formula  space group  system  method  volume [Å³ per atom]  expt.
MgGeSe₃  Pnma, orthorhombic  -  GGA-PBEsol  21.4  -
Si₅S₆  C2/m, monoclinic  +1.6% strain applied along the [100] axis  PET-OMAD-S (machine-learned potential)  17.0  -
Ta₂Au₂C  R-3m, rhombohedral  -  MACE-MPA-0 (machine-learned potential)  15.6  -
tetragonal MoB  -  external pressure of 2 GPa  r²SCAN  10.2  MoB (I41/amd) at ambient pressure: volume = 10.23 Å³/atom (diffraction)
C₄H₁₀Se  P1, triclinic  +1.5% equibiaxial strain in (010)  HSE06+D3  9.8  -
Li₄CuCl₅  R3m, rhombohedral  -  MACE-MPA-0 (machine-learned potential)  21.3  -
VGe2  I4/mmm  -  r2SCAN+D3(BJ)-ATM  14.3  -
TaMoN  P4/nmm, tetragonal  -1% strain applied along the [001] axis  GGA-PBEsol  12.1  unstrained TaMoN (P4/nmm): volume = 12.34 Å³/atom (diffraction)
tetragonal YSi₂  -  +3.6% equibiaxial strain in (001)  HSE  19.3  unstrained YSi2 (P6/mmm): volume = 17.71 Å³/atom (diffraction)
NbW₃Mo  Fmm2, orthorhombic  -  MACE-MPA-0 (machine-learned potential)  16.4  -
LaLuCu₂O₆  R32, rhombohedral  -  GGA-PBEsol  10.9  -
Pb₃HgS₂Se₂  R3m, rhombohedral  -  GGA-PBEsol  32.9  -
HfVS₃Se  Pm, monoclinic  -  rVV10  21.1  -
SnBr₂  Pnma, orthorhombic  -  rev-vdW-DF2  31.0  -
ordered Mg₀.₅Hg₀.₂₅Zn₀.₂₅Te  R3m, rhombohedral  -  vdW-DF-cx  32.6  -
BaTa₂S₆  C2/m, monoclinic  -  HSE  27.0  -
BaIrRhO₆  P312, trigonal  external pressure of 2 GPa  GGA-PBEsol  14.3  -
Rb₂SrSn₂Se₄  C2/m, monoclinic  -  r²SCAN  33.4  -
YPd₄Cu₂In  R-3m, rhombohedral  -  PET-OMAD-S (machine-learned potential)  15.8  -
Ru₆PtNi₂  P-3m1, trigonal  -  PET-OMat-S (machine-learned potential)  13.5  -
HfTiCr4  Pmma  -3% uniaxial strain along [100]  GGA-PBEsol  13.5  -
Ti₆CoAg  I4/mmm, tetragonal  -  PET-OMat-S (machine-learned potential)  16.2  -
SrCaPd₂CuGe₃  P1, triclinic  +2% strain applied along the [001] axis  GGA-PBEsol  19.6  -
Sn₂Te₂Se  Cmc2₁, orthorhombic  -0.75% strain applied along the [100] axis  GGA-PBEsol  29.0  -